| Crystal | Space group | Case | Functional | Remark | Result | observed |
|---|---|---|---|---|---|---|
| RbBa₂SbO | P4/mmm | - | MACE-MPA-0 (machine-learned potential) | - | lowest zone-centre optic mode frequency (negative when imaginary) -51.31 cm^-1 | - |
| CuAuCdGeS₃Te | P1 | at 1 GPa | DFT-r2SCAN | - | lowest zone-centre optic mode frequency (negative when imaginary) 38.70 cm^-1 | - |
| HfTiIr₂Au₂Ga₂ | P4̄m2 | - | DFT-HSE06 | - | mean atomic volume 16.0 Å³ per atom | - |
| zinc silicon nitride | I4̄2d | - | HISS | - | lowest zone-centre optic mode frequency (negative when imaginary) 197.0 cm^-1 | - |
| Ca3SeC3 | P-6m2 | -1.5% uniaxial strain along [0001] | SevenNet-l3i5 (machine-learned potential) | - | lowest zone-centre optic mode frequency (negative when imaginary) 80.51 cm^-1 | - |
| LiBaOH | P4/nmm | - | DFT (LDA) | - | mean atomic volume 13.6 Å³ per atom | - |
| PbMoSe4 | I41/a | - | PET-OMat-S (machine-learned potential) | - | formation energy from the elements -0.27 eV per atom | - |
| CaV2O6 | C2/m | - | DFT-PBEsol | without LO-TO splitting | maximum zone-center phonon frequency (no LO-TO splitting) 995 cm^-1 | highest zone-centre phonon = 958 cm⁻¹ (powder, Raman spectroscopy) |
| HfAuIn | F-43m | - | WC | - | me* 0.30 m_0 | - |
| ScSbFe2O6 | R3 | on the lattice of ScSbNi2O6 | DFT-HSE06 | - | theoretical band gap Eg 0.00 eV | - |
| BaAuCd₃ | I4mm | - | DFT-HSE06 | - | formation energy from the elements -0.40 eV per atom | - |
| 3R-niobium(IV) sulfide | - | - | rVV10 | - | density of states within about 0.4 eV of the Fermi energy 0.738 states/eV per atom; highest zone-center phonon frequency of the computed cell 370.6 cm^-1 | - |
| Li₂YScSeS₃ | Pm | - | DFT-HSE06 | - | theoretical band gap Eg 2.55 eV | - |
| IrCoAl2 | Fm-3m | - | optB88-vdW | - | mean atomic volume 12.9 Å³ per atom | - |
| La₄S₂TeSeH₄ | C2/m | - | DFT-HSE06 | - | mean atomic volume 19.5 Å³ per atom | - |
| ScCu₄ZnAl₂ | P4/mmm | - | DFT-PBEsol | - | lowest zone-centre optic mode frequency (negative when imaginary) 60.13 cm^-1 | - |